When ReC (P-6m2) is calculated with PBE, the volume is 10.1 Å³ per atom.
We ran r2SCAN on wolframite-type gallium tantalate (P2/c) and found that its electronic permittivity is 4.63, its lowest optical vibration at Γ is 116 cm⁻¹ and its highest vibration at Γ, with the longitudinal shift is 841 cm⁻¹.
When Cd7In2Te10 (C2) is calculated with HSE06+D3, the computed least direct gap is 1.65 eV and the density is 5.98 g/cm³.
When LaSn (Cmcm) is calculated with phonons alone in PBEsol, at 300 K, the mean free path of electrons at 300 K is 5.1 nm.
When Th2Zr3Si4 (P2_1/c) is calculated with r2SCAN, the spin polarisation of the current, negative for the minority spin is 0.0 %, the lowest plasma frequency of any direction is 1.82 eV, the highest plasma frequency of any direction is 2.36 eV, the resistivity times mean free path is 27.4 10⁻¹⁶ Ω m², the resistivity times mean free path, along the best axis is 23.1 10⁻¹⁶ Ω m² and the resistivity times mean free path, along the worst axis is 36.9 10⁻¹⁶ Ω m².
When CuPH (P4/nmm) is calculated with PBEsol, the magnetic moment is 0.00 μB per atom.
When Heusler Pd2HfIn is calculated with r2SCAN, the density is 11.99 g/cm³, the energy above competing phases is -26 meV/atom, the cohesive energy is 4.97 eV/atom and the states at Fermi level is 0.55 per eV per atom.
We ran HSE06 on SnNb2O6 (C2/c) and found that its computed band gap is 2.50 eV. Experiment gives SnNb2O6 (C2/c) a band gap of 2.3 eV.
We ran r2SCAN on YMgCd2 (Fm-3m) and found that its formation energy is -0.35 eV per atom.
When CaSnTe2 (P4/nmm) is calculated with r2SCAN, the electronic permittivity is 20.57.
When Tl2BaTe2 (R-3m) (carriers: holes) is calculated with a calculation of masses (PBEsol's bands fitted to HSE06's, with spin-orbit coupling), the assured complexity factor of the holes in HSE06 is 1 and the least vertical distance from the holes' band to the next, near its edge, in HSE06 is 0.81 eV.
We ran anisotropic Eliashberg theory in PBEsol on TiAl3-type TaGa3 and found that its superconducting temperature by anisotropic Eliashberg theory is 0.0 K.
We ran GW (G0W0 from r²SCAN) on Ca7H12Cl2 (P-6) and found that its computed band gap is 6.07 eV.
We ran r²SCAN+rVV10 on KYbPo2 (P-3m1) and found that its largest atomic moment is 0.49 μB, its magnetisation is 0.00 T, its size of the spin polarisation at Fermi level is 0.0 % and its lead of parallel spins over the best other order is -7.5 meV per magnetic atom.
When KNbWO6 (Ima2) is calculated with r2SCAN, the formation energy is -2.60 eV per atom.
When KBa3Ge4 (Pmm2) is calculated with PBEsol, the resistivity at 300 K of a square wire 8 nm wide is 62.6 μΩ cm.
When rubidium germanium chloride (RbGeCl3) (Pna2_1) is calculated with HSE06, the computed least direct gap is 3.59 eV. In the lab, RbGeCl3 (P21/m) shows an optical gap of 3.9 eV (powder, UV-visible absorption edge).
When zinc-blende beryllium sulfide is calculated with a calculation of effective masses (r²SCAN on HSE06's structure, without spin-orbit coupling), the mean hole mass is 0.67 mₑ, the density-of-states mass of the electrons is 0.84 mₑ, the electron mass in the lightest direction is 0.37 mₑ, the electron mass in the heaviest direction is 0.37 mₑ, the electrons' distance to the next band at their edge is 1.79 eV and the density-of-states mass of the holes is 2.26 mₑ.
When Th2AsS (P4/mmm) is calculated with r2SCAN, the phonon-limited resistivity at 300 K along the best direction is 17.34 μΩ cm, the ratio of the highest to the lowest resistivity by direction is 1.03, the phonon-limited resistivity at 77 K by Ziman's formula in r2SCAN is 3.53 μΩ cm, the rise of the phonon-limited resistivity with temperature at 300 K in r2SCAN is 0.348 % per K, the Drude lifetime of the electrons at 300 K in r2SCAN is 9.9 fs and the plasma energy in r2SCAN is 5.31 eV.
When CoAlH6 (R-3) is calculated with PBEsol, the formation energy is 0.04 eV per atom.
We ran HSE06 on K4H3Cl (Pm-3m) and found that its computed band gap is 4.39 eV.
When Ti3SnH (P4/mmm) is calculated with r2SCAN, the density is 6.02 g/cm³, the energy above competing phases is -33 meV/atom and the states at Fermi level is 0.60 per eV per atom.
When Ni3CdIn2 (P6/mmm) is calculated with r²SCAN+rVV10, the density is 8.55 g/cm³, the energy above competing phases is 53 meV/atom, the cohesive energy is 3.66 eV/atom and the states at Fermi level is 0.48 per eV per atom.
We ran rev-vdW-DF2 on In2TaMoS4 (P-6m2) and found that its formation energy is -0.81 eV per atom.